Compound, Symmetry, Method, Remark, E_form [eV per atom], measured
TaHfSe4, #10, AM05, doubtful: it includes the strain energy of another functional's geometry, -1.03, -
Ti3Al, P63/mmc, r2SCAN, -, -0.31, formation enthalpy = -100 kJ/mol
Ga5P3As2, #119, LDA, -, -0.38, -
NbWO5, #107, PBEsol, -, -2.28, -
BiSbSeTe2, #11, PBEsol+D3(BJ), doubtful: it includes the strain energy of another functional's geometry, -0.19, -
V2ZrTiN4, #25, PBEsol, -, -1.51, -
Cr2Te3, #148, LDA, -, -0.06, -
InGa2AlSb4, #160, MACE-MPA-0 (machine-learned potential), -, -0.14, -
SnC, P-6m2, LDA, -, 1.64, -
Al4PAs2Sb, #8, PET-MAD-S 1.6+D3(BJ) (machine-learned potential), -, -0.49, -
SnZnO2, R-3m, revPBE, doubtful: it includes the strain energy of another functional's geometry, -0.82, -
AlB3N3As, #25, PET-MAD-S 1.6 (machine-learned potential), doubtful: it includes the strain energy of another functional's geometry, -0.30, -
GaVS4, #65, LDA, doubtful: it includes the strain energy of another functional's geometry, -0.68, -
RuCoPt2Si8, #99, MACE-MPA-0 (machine-learned potential), -, -0.40, -
Cr4ZrVC4, #12, PBE, -, -0.21, -
KNa2SbCl6, #83, PBEsol, doubtful: it includes the strain energy of another functional's geometry, -1.36, -